Calculated properties

## InTe (P-6m2)
PBE0@PBE results
theoretical energy band gap: 1.3 eV
experiment: InTe (I4/mcm): band gap = 0.22 eV (polycrystal, optical absorption)

## CoPd3Si8 (Pmmm, #47)
r²SCAN+rVV10 results
theoretical energy band gap: 0.0 eV

## MnTe (Cmcm), -1.2% uniaxial strain along [010]
PBE results
theoretical energy band gap: 0.0 eV
experiment: unstrained MnTe (P63/mmc): band gap = 1.27 eV

## α-zirconium monosilicide (Pnma, #62), +1.5% isotropic strain within the (001) plane
PBEsol results
theoretical energy band gap: 0.0 eV
experiment: unstrained ZrSi (B27, Pnma): band gap = 0 eV (metallic, no gap)